Computed values

BaZrAs2 [P63/mmc]; PBEsol; volume 25.7 A^3/atom
LaPdAlGa [Amm2], 1 + 1 superlattice; PBEsol; volume 21.0 A^3/atom
YScTa2Ir4Sb4 [P21], 2 + 2 superlattice; PBEsol; volume 20.5 A^3/atom
BeHgSiGeAs4 [I-4], 1 + 1 superlattice; PBEsol; volume 21.7 A^3/atom
post-perovskite CaIrO3; r2SCAN; volume 11.3 A^3/atom; vs expt.: volume = 11.30 Å³/atom (100 K, diffraction)
SnPbMg2Se2Te2 [P3m1], 2 + 2 superlattice; r2SCAN; volume 32.1 A^3/atom
YCd3 [Fm-3m]; HSE06; volume 23.0 A^3/atom; vs expt.: volume = 25.45 Å³/atom (diffraction)
Ba2Mg2BiSbH2 [P4mm], 1 + 1 superlattice; PBEsol; volume 24.8 A^3/atom
SnPbBiSbO4Cl2 [Cm], 2 + 2 superlattice; LAK; volume 19.9 A^3/atom
NiB [Cmcm]; SCAN; volume 7.8 A^3/atom; vs expt.: volume = 8.02 Å³/atom (diffraction)
ordered Pt3Al0.5Ga0.5 [R-3m], 2 + 2 superlattice; PET-MAD-S 1.6 (machine-learned potential); volume 14.9 A^3/atom
La2NiCuAs2 [P-6m2]; HSE06; volume 21.0 A^3/atom